We ran GGA-PBEsol on B2 CdTm and found that its elastic constant C33 is 88.9 GPa, its elastic constant C44 is 50.0 GPa and its elastic constant C66 is 50.0 GPa.
We ran HSE06, corrected for spin-orbit coupling on trirutile-type Ta2MgO6 and found that its formation energy is -3.0 eV per atom.
When B2 AlRu in Pm-3m is calculated with GGA-PBEsol, the lattice constant a is 2.977 Å. Measurements on it find a = 2.992 Å (diffraction).
We ran diffusion Monte Carlo on CsCl-type CsI in Pm-3m (on the r2SCAN+rVV10 structure) and found that its cohesive energy is 2.88 eV per atom. In the lab, it shows a cohesive energy of 124.7 kcal/mol, or 2.704 eV per atom.